| Compound | Symmetry | Case | Functional | Remark | Volume per atom [Å³ per atom] | lab value |
|---|---|---|---|---|---|---|
| nickel aluminum germanide (NiAlGe) | F4̄3m | at 12 GPa | DFT (LDA) | - | 13.0 | - |
| Ta3WCo2 | Fmm2 | +1.5% biaxial strain in the (001) plane | OFR2 | - | 15.0 | - |
| Ba2 S1 Te1 | R3̄m | - | MS0 | - | 38.3 | - |
| Ba₂ZnIn₃ intermetallic | Cm | - | DFT-PBEsol | - | 29.6 | - |
| tin lead sulfide (SnPb₅S₆) | P3̄1m | - | HISS | - | 26.6 | - |
| magnesium zinc tin arsenide (MgZnSn₂As₄) | I4̄ | +2% isotropic strain within the (100) plane | DFT (r2SCAN) | - | 26.9 | - |
| perovskite KMgF3 | Pm-3m | - | OFR2 | - | 12.4 | volume 12.70 Å³/atom (diffraction) |
| Ga2GeO5 | Cmcm | - | DFT (r2SCAN) | - | 10.7 | - |
| Bi2Pt | Fm-3m | - | DFT-PBEsol | - | 25.8 | Bi2Pt (Pa-3): volume 25.08 Å³/atom (diffraction) |
| Ca1 N1 Sb1 | P2₁/m | - | PET-OMAD-S (machine-learned potential) | - | 20.1 | - |
| As2 Ga4 P1 Sb1 | R3m | - | PET-OMAD-S (machine-learned potential) | - | 23.4 | - |
| MnPt | Pmma | - | DFT (r2SCAN) | - | 14.8 | MnPt (P4/mmm): volume 14.66 Å³/atom (diffraction) |
| francium strontium fluoride (FrSr₂F₅) | I4/mmm | - | PET-MAD-S 1.6 (machine-learned potential) | - | 20.1 | - |
| beryllium mercury sulfide (BeHgS₂) | I4̄2d | - | DFT-PBEsol | - | 18.8 | - |
| copper thiophosphate | P4̄3m | - | DFT-PBEsol | - | 16.8 | Cu3PS4 (Pmn21): volume 17.52 Å³/atom (diffraction) |
| Al2 Cu2 Hf2 Ni1 Rh1 | P4̄m2 | - | r2SCAN+rVV10 | - | 14.5 | - |
| potassium cadmium tin oxide (K₂CdSnO₄) | I4̄ | - | MACE-MPA-0 (machine-learned potential) | doubtful: it relaxed to a cell whose proportions differ from the given one's by over 8% | 19.4 | - |
| Ba1 Bi1 O6 Pb1 Ta1 | Cm | - | DFT-PBEsol | - | 15.3 | - |
| Ca2Nb2O7 | C2/m | - | PET-OMAD-S (machine-learned potential) | - | 15.8 | Ca2Nb2O7 (Pna21): volume 12.73 Å³/atom (293 K, diffraction) |
| Cu₂NiSn intermetallic | P4/mmm | - | MS-B86bl | - | 13.4 | Cu2NiSn (Fm-3m): volume 13.26 Å³/atom (diffraction) |
| potassium silver zirconium fluoride (KAgZrF₆) | P312 | at 5 GPa | HSE12+SOC | - | 16.0 | - |
| indium antimonide | - | +3% isotropic strain within the (111) plane | DFT (r2SCAN) | - | 36.7 | unstrained InSb (F-43m): volume 33.85 Å³/atom (diffraction) |
| scandium(III) sulfide | P3̄m1 | - | r2SCAN+rVV10 | - | 21.6 | - |
| D1a MoNi₄ | - | - | SevenNet-0 (machine-learned potential) | - | 11.7 | volume 11.66 Å³/atom (diffraction) |
| Ca2Pt2CoNiP4 | C222 | - | hybrid DFT (HSE06) | - | 15.6 | - |
| Sc₃Li₂Zn intermetallic | P4/mmm | - | hybrid DFT (HSE06) | - | 20.4 | - |
| As1 Ga5 N2 Sb2 | R3m | - | hybrid DFT (HSE06) | - | 20.1 | - |
| C1 Ge1 Ti2 | R3m | - | HISS | - | 13.0 | - |
| As2 Ga6 P1 Sb3 | P3m1 | - | DFT (r2SCAN) | - | 25.3 | - |
| Li2 O4 P1 Tl1 | I4̄2m | ε_[100] = -0.5%, uniaxial | LAK | - | 12.7 | - |
| Re4 S4 Se1 Te3 | R3m | +1% isotropic strain within the (0001) plane | DFT-PBEsol | - | 20.7 | - |
| KZnSO4F | C2/c | - | DFT-PBEsol | - | 13.0 | - |